revPBE gives purple plague (AuAl2) [Fm-3m] an average volume per atom of 19.0 A^3/atom. Experiment gives it a volume of 18.00 Å³/atom (diffraction). DFT-LDA gives cubic ordered PbTe0.75Se0.25 [Pm-3m] an average volume per atom of 31.7 A^3/atom. PET-MAD-S 1.6 (machine-learned potential) gives zinc-blende InP [F-43m] an average volume per atom of 25.7 A^3/atom. Experimentally, it has a volume of 25.27 Å³/atom (diffraction). DFT-LDA gives zircon-type LuVO4 [I41/amd] an average volume per atom of 12.2 A^3/atom. Experimentally, LuVO4 (I41/amd) has a volume of 12.80 Å³/atom (298 K, diffraction). PET-OMAD-S (machine-learned potential) predicts that rhombohedral RuGa [R-3m] has an average volume per atom of 13.3 A^3/atom. In experiments on RuGa (Pm-3m), the volume is 13.64 Å³/atom (diffraction). GFN1-xTB (tight binding) gives 2H-SiC (+2% (0001) biaxial strain) an average volume per atom of 11.7 A^3/atom. Experimentally, unstrained SiC (P63mc) has a volume of 10.34 Å³/atom (diffraction). SCAN predicts that cubic BAs [F-43m] (+1.5% uniaxial deformation along [111]) has an average volume per atom of 13.8 A^3/atom. In the lab, unstrained BAs (F-43m) shows a volume of 13.63 Å³/atom (diffraction). PET-OMat-S (machine-learned potential) gives tetragonal AlB2N3 [I-4m2] (-1% (100) biaxial strain) an average volume per atom of 7.3 A^3/atom.